Benchmark for thiourea (CH4N2S) (Pnma)

### Volume
| source | value | notes |
|---|---|---|
| experiment | 11.27 Å³/atom | diffraction |
| r2SCAN+D4 | 10.56 Å³/atom | calculated |
| PET-OMat-S+D3(BJ) (machine-learned potential) | 10.35 Å³/atom | calculated |
| PET-MAD-S 1.6+D3(BJ) (machine-learned potential) | 10.46 Å³/atom | calculated |
| PET-OMAD-S+D3(BJ) (machine-learned potential) | 10.2 Å³/atom | calculated |
| DFT-LDA | 9.279 Å³/atom | calculated |
| HSE06+D3 | 10.81 Å³/atom | calculated |
| rVV10 | 10.55 Å³/atom | calculated |
| r2SCAN+rVV10 | 10.36 Å³/atom | calculated |
| r2SCAN+D3(BJ) | 10.45 Å³/atom | calculated |

### Highest zone-center phonon (calculated without LO-TO splitting)
| source | value | notes |
|---|---|---|
| experiment | 3377 cm⁻¹ | powder, FTIR transmission |
| DFT-LDA | 3319 cm⁻¹ | calculated |
| rVV10 | 3431 cm⁻¹ | calculated |
| r2SCAN+D3(BJ) | 3560 cm⁻¹ | calculated |
| HSE06+D3 | 3599 cm⁻¹ | calculated |
| PET-OMAD-S+D3(BJ) (machine-learned potential) | 3366 cm⁻¹ | calculated |

### Formation energy
| source | value | notes |
|---|---|---|
| experiment | -89.07 kJ/mol, or -0.1154 eV/atom | formation enthalpy, compiled from the NIST WebBook |
| r2SCAN+rVV10 | -0.256 eV/atom | calculated |

### Bulk modulus
| source | value | notes |
|---|---|---|
| experiment | 7.68 GPa | at 273 K, from ultrasonic elastic constants, on a single crystal |
| experiment | 8 GPa | single crystal, 293 K, from the Brillouin elastic constants of Benoit & Chapelle |
| experiment | 7.56 GPa | single crystal, 293 K, from the ultrasonic elastic constants of Haussühl & Pähl |
| r2SCAN+rVV10 | 12 GPa | calculated |